Computed values

| crystal | space group | system | experimental value | theory | remark | result |
|---|---|---|---|---|---|---|
| HgCd2Sn2Te5 | Imm2 | on the lattice of HgPb2Sn2Te5 | - | DFT (r2SCAN) | - | lowest optical phonon at the zone centre (negative if imaginary) -32.12 cm⁻¹ |
| InZr₂N | R3̄m | - | - | r²SCAN+SOC | - | calculated band gap 0.0 eV |
| SrLiP | P6̄m2 | - | - | sX-LDA | - | volume 21 Å³ per atom |
| PbAuCl₃ | Pm | same cell size and shape as AgPbCl₃ | - | DFT (r2SCAN) | - | static dielectric constant 9 |
| Cs2NaAsBrCl5 | I4mm | - | - | hybrid DFT (HSE06) | - | volume 31 Å³ per atom |
| AlSbO₄ | Cmcm | - | - | PBEsol+D3(BJ) | doubtful: it includes the strain energy of another functional's geometry | formation energy -1.9 eV per atom |
| IrRhPt10 | C2/m | - | - | HSE12 | - | density of states within about 0.4 eV of the Fermi level 0.956 states/eV per atom |
| AgPtMg₂ | Fm3̄m | - | - | BEEF-vdW | - | density of states within about 0.2 eV of the Fermi level 0.322 states/eV per atom; mean Fermi velocity 10.46 10⁵ m/s |
| In3Ga3Sb2P4 | Cm | +1.6% biaxial strain in the (001) plane, other dimensions held | - | DFT-PBEsol | - | energy relative to the unstrained cell 5.592 meV/atom; mean in-plane stress, positive in tension 2.152 GPa |
| ordered K₀.₅Li₀.₅BeP | C2/m | - | - | vdW-DF2 | - | volume 18 Å³ per atom |
| SnRbP | R3m | - | - | hybrid DFT (HSE06) | doubtful | electron effective mass 0.14 electron masses |
| TeP2O6F2 | P-3 | +0.5% biaxial strain in the (0001) plane | - | HSE06+D3 | - | strain normal to the (0001) plane -0.600 % |
| GaB₃P₃Sb | Cm | - | - | r²SCAN+SOC | - | formation energy -0.2 eV per atom |
| AgPdIn2Bi2 | F222 | - | - | DFT-PBEsol | without LO-TO splitting | highest zone-center phonon 158 cm⁻¹ |
| Cu₂O | Pn3̄m | - | band gap = 2.17 eV | hybrid DFT (HSE06) | - | calculated band gap 2.0 eV |
| Nb₂TaAsP₂ | Imm2 | - | - | PET-OMAD-S (machine-learned potential) | without LO-TO splitting | highest zone-center phonon 379 cm⁻¹ |
| tetragonal MoBaO₄ | - | under biaxial strain of +1.5% in the (001) plane | unstrained MoBaO4 (I41/a): highest zone-centre phonon = 892 cm⁻¹ (spontaneous Raman) | DFT (r2SCAN) | without LO-TO splitting | highest zone-center phonon 903 cm⁻¹ |
| ordered In₀.₅Ga₀.₂₅Al₀.₂₅Sb | R3m | - | - | DFT-PBEsol | - | shear modulus (Hill average) 23.60 GPa; Young's modulus (Hill average) 60.61 GPa; elastic constant C11 81.18 GPa; elastic constant C12 31.92 GPa; elastic constant C13 26.39 GPa; elastic constant C33 89.12 GPa |
| NaMgAs | P-6m2 | - | - | hybrid DFT (HSE06) | doubtful: it includes the strain energy of another functional's geometry | formation energy -0.5 eV per atom |
| GaTaHfC | P3̄m1 | ε_biax = +1% in the (112̄0) plane, all other strains zero | - | PET-MAD-S 1.6 (machine-learned potential) | - | lowest optical phonon at the zone centre (negative if imaginary) 57.18 cm⁻¹ |
| GeS2 | I41/amd | - | - | HISS | without LO-TO splitting | highest zone-center phonon 478 cm⁻¹ |
| Al₃Os₂Mn | Cmmm | - | - | DFT-PBEsol | - | formation energy -0.3 eV per atom |
| Al₂GaN₃ | I4/mmm | under biaxial strain of -0.8% in the (001) plane | - | PBEsol on HSE06 bands + spin-orbit coupling | - | electron mobility at 300 K (mean over directions) 298.0 cm²/(V s); electron mobility at 300 K (in the strained plane, on average) 332.3 cm²/(V s); electron mobility at 300 K (normal to the strained plane) 229.4 cm²/(V s); hole mobility at 300 K (mean over directions) 114.9 cm²/(V s); hole mobility at 300 K (in the strained plane, on average) 105.1 cm²/(V s); hole mobility at 300 K (normal to the strained plane) 134.4 cm²/(V s) |
| SnCuAs₂ | I4̄2d | - | - | hybrid DFT (HSE06) | - | volume 24 Å³ per atom |
| Pt₆TiAl | P4/mmm | - | - | DFT (r2SCAN) | - | volume 15 Å³ per atom |
| CsGeSbI6 | P312 | - | - | DFT (r2SCAN) | - | density 3.962 g/cm³; mean distance to the nearest neighbour 3.112 Å; lattice constant a 7.717 Å; lattice constant c 8.846 Å; mean distance from the Cs site to its 6 nearest neighbours 3.868 Å |
| ordered K₀.₅Na₀.₅Mg₀.₇₅Zn₀.₂₅P | Fmm2 | - | - | AM05 | - | volume 23 Å³ per atom |
| AlAgTe₂ | Pmn2₁ | - | - | PBEsol+D3(BJ) | - | density of states within about 0.4 eV of the Fermi level 0.067 states/eV per atom |
| NiCrO₃ | R3̄ | - | - | DFT-PBEsol | - | elastic Debye temperature 607.3 K |
| NiCoTi | Imma | - | - | TM | doubtful: it includes the strain energy of another functional's geometry | energy of mixing from TiCo2 and TiNi2 in the Fd-3m structure 11.44 meV/atom |
| In₂Au₂Y | I4/mmm | - | - | DFT-PBEsol | - | formation energy -0.5 eV per atom |
| In₂BN₂P | Imm2 | - | - | PET-OMat-S (machine-learned potential) | without LO-TO splitting | highest zone-center phonon 873 cm⁻¹ |